First-principles data

trigonal Br$_{6}$KMgSb in #149 / HSE06 / elastic constant C$_{44}$ 4.94 GPa / Poisson's ratio (Voigt–Reuss–Hill average) 0.314 / longitudinal acoustic velocity (polycrystalline average) 2.447 km/s / S-wave velocity of the polycrystalline material 1.275 km/s / Debye temperature from elastic constants 128.9 K
tetragonal CIn$_{2}$S in #115 / PET-OMAD-S+D3(BJ) (machine-learned potential) / elastic constant C$_{44}$ 33.80 GPa / Poisson's ratio (Voigt–Reuss–Hill average) 0.326 / longitudinal acoustic velocity (polycrystalline average) 4.808 km/s / S-wave velocity of the polycrystalline material 2.444 km/s / Debye temperature from elastic constants 300.3 K
trigonal CoGeIrO$_{6}$ in #162 / MACE-MPA-0 (machine-learned potential) / elastic constant C$_{44}$ 34.47 GPa / ω$_{max}$(Γ) of the simulation cell 602.9 1/cm / Poisson's ratio (Voigt–Reuss–Hill average) 0.408 / longitudinal acoustic velocity (polycrystalline average) 4.309 km/s / S-wave velocity of the polycrystalline material 1.696 km/s / Debye temperature from elastic constants 265.4 K
Co4Pt5Cu in P4/mmm / MACE-MPA-0 (machine-learned potential) / elastic constant C$_{44}$ 121.8 GPa / Poisson's ratio (Voigt–Reuss–Hill average) 0.306
hexagonal Al$_{3}$CuMo$_{2}$ in #194 / PET-OMat-S (machine-learned potential) / elastic constant C$_{44}$ 82.82 GPa / ω$_{max}$(Γ) of the simulation cell 565.9 1/cm / Poisson's ratio (Voigt–Reuss–Hill average) 0.258 / longitudinal acoustic velocity (polycrystalline average) 6.500 km/s / S-wave velocity of the polycrystalline material 3.712 km/s / Debye temperature from elastic constants 506.3 K
tetragonal C$_{5}$Hf$_{4}$V in #139 / PET-MAD-S 1.6 (machine-learned potential) / elastic constant C$_{44}$ 145.3 GPa / Poisson's ratio (Voigt–Reuss–Hill average) 0.206 / longitudinal acoustic velocity (polycrystalline average) 6.284 km/s / S-wave velocity of the polycrystalline material 3.824 km/s / Debye temperature from elastic constants 551.8 K
tetragonal Ir$_{2}$SbY$_{5}$ in #140 / PET-OMat-S (machine-learned potential) / elastic constant C$_{44}$ 32.21 GPa / Poisson's ratio (Voigt–Reuss–Hill average) 0.338
trigonal AlAs$_{6}$Ga$_{4}$In in #143 / PET-MAD-S 1.6 (machine-learned potential) / elastic constant C$_{44}$ 30.27 GPa / ω$_{max}$(Γ) of the simulation cell 350.5 1/cm / Poisson's ratio (Voigt–Reuss–Hill average) 0.254 / Vickers hardness predicted by an empirical model 5.619 GPa / longitudinal acoustic velocity (polycrystalline average) 4.716 km/s / S-wave velocity of the polycrystalline material 2.708 km/s
tetragonal Co$_{2}$Ni in #141 / PET-OMat-S (machine-learned potential) / elastic constant C$_{44}$ 141.1 GPa / Poisson's ratio (Voigt–Reuss–Hill average) 0.274 / longitudinal acoustic velocity (polycrystalline average) 5.815 km/s / S-wave velocity of the polycrystalline material 3.243 km/s / Debye temperature from elastic constants 486.2 K
tetragonal CdSe$_{5}$Sn$_{4}$ in #87 / PBEsol / elastic constant C$_{44}$ 15.10 GPa / Poisson's ratio (Voigt–Reuss–Hill average) 0.300 / longitudinal acoustic velocity (polycrystalline average) 3.741 km/s / S-wave velocity of the polycrystalline material 1.999 km/s / Debye temperature from elastic constants 225.5 K
tetragonal copper zinc tin sulfide in #121 / vdW-DF-cx / elastic constant C$_{44}$ 39.77 GPa / Poisson's ratio (Voigt–Reuss–Hill average) 0.335 / longitudinal acoustic velocity (polycrystalline average) 5.024 km/s / S-wave velocity of the polycrystalline material 2.504 km/s / Debye temperature from elastic constants 307.6 K; vs experiment: Cu2ZnSnS4 (I-4): Debye temperature = 302 K (single crystal, calorimetric, heat capacity below 7 K)
tetragonal Ge$_{2}$ScY$_{2}$ in #127 / SevenNet-0 (machine-learned potential) / elastic constant C$_{44}$ 26.36 GPa / Poisson's ratio (Voigt–Reuss–Hill average) 0.351 / longitudinal acoustic velocity (polycrystalline average) 4.471 km/s / S-wave velocity of the polycrystalline material 2.141 km/s / Debye temperature from elastic constants 251.0 K